Computed values

We ran r²SCAN+rVV10 on Zn2ZrTiTe6 [C2/m] and found that its volume is 30.3 Å3/atom. When rhombohedral Bi2PoTeSe [R-3m] is calculated with r²SCAN+rVV10, the volume is 33.5 Å3/atom. When tetragonal CuSe (copper monoselenide) [P4/nmm] is calculated with r²SCAN+rVV10, the volume is 18.9 Å3/atom. As measured, CuSe (P63/mmc) has a volume of 19.31 Å³/atom (diffraction). When monoclinic BiTa2S7 [P2_1/m] is calculated with r²SCAN+rVV10, the volume is 21.5 Å3/atom. We ran r2SCAN on Ca2SnS4 [P21/m] and found that its volume is 23.4 Å3/atom. We ran r2SCAN on monoclinic NaCaGd2Y3O5Br2Cl4 [Cm] and found that its volume is 22.1 Å3/atom. When trigonal Al54Nb13W14O81 [P321] is calculated with r2SCAN, the volume is 9.9 Å3/atom. We ran r2SCAN on monoclinic ZrTiCrMn2Ni [Cm] and found that its volume is 14.9 Å3/atom. When monoclinic Co3In3P4 [P2_1/m] is calculated with r²SCAN+rVV10, the volume is 16.6 Å3/atom. When InBS3 [P21/c] is calculated with r²SCAN+rVV10, the volume is 21.2 Å3/atom. We ran r²SCAN+rVV10 on triclinic PtN2O7 [P-1] and found that its volume is 12.4 Å3/atom. When monoclinic Cu2PdGeO5 [P2/m] is calculated with r2SCAN, the volume is 10.7 Å3/atom. When rhombohedral ScSiS3 [R-3] is calculated with r²SCAN+rVV10, the volume is 21.2 Å3/atom. When monoclinic CuIrO3 [P2/m] is calculated with r2SCAN, the volume is 10.9 Å3/atom. When tetragonal BeB2CN4 [I-42m] is calculated with r2SCAN, the volume is 6.0 Å3/atom. When rhombohedral ScOBr (scandium oxide bromide) [R-3m] is calculated with r²SCAN+D4, the volume is 17.9 Å3/atom. In the lab, ScOBr (Pmmn) shows a volume of 20.36 Å³/atom (293 K, diffraction). When orthorhombic Ca2MoCu [Cmcm] is calculated with r2SCAN, the volume is 27.3 Å3/atom. When orthorhombic KAlSiSe4 [I222] is calculated with r²SCAN+rVV10, the volume is 28.5 Å3/atom. When cubic cesium tin tribromide [Pm-3m] is calculated with r2SCAN, the volume is 39.6 Å3/atom. When trigonal NiGe4 [P3_121] is calculated with r2SCAN, the volume is 16.7 Å3/atom. We ran r²SCAN+rVV10 on rhombohedral CaCdO2 [R-3m] and found that its volume is 13.2 Å3/atom. When hexagonal Th2RuAl3 [P6_3/mmc] is calculated with r2SCAN, the volume is 20.3 Å3/atom. We ran r²SCAN+U on hexagonal Fe6In7GaO21 [P6_3/m] and found that its volume is 11.8 Å3/atom. We ran r²SCAN+rVV10 on cubic MgPdTe [F-43m] and found that its volume is 21.2 Å3/atom.